Simulation summary

compound, symmetry, system, method, atomic volume [A^3/atom], experimental value
hexagonal GaN, -, +1.5% (0001) biaxial strain, PBEsol, 12, unstrained GaN (P63mc): volume 11.52 Å³/atom (diffraction)
trigonal ordered In0.5Ga0.5S0.5Te0.25Se0.25, P31m, -, PET-MAD-S 1.6+D3(BJ) (machine-learned potential), 27, -
epsilon-FeSi, P213, -, MACE-MPA-0 (machine-learned potential), 11, -
monoclinic ordered Ge0.375Si0.625, Cm, uniaxial [100] strain of -0.75%, PBEsol, 21, -
AgInI2, I4/mcm, +2% biaxial strain in the (110) plane, MACE-MPA-0 (machine-learned potential), 36, -
zinc-blende GaAs, F-43m, -1% biaxial strain in the (110) plane, PBE, 24, unstrained GaAs (F-43m): volume 22.59 Å³/atom (diffraction)
NaBS2, P21/c, +2.25% biaxial strain in the (001) plane, PBEsol, 25, unstrained NaBS2 (R-3c): volume 20.65 Å³/atom (diffraction)
Hf5Al2C3, R-3m, -, PBE, 16, -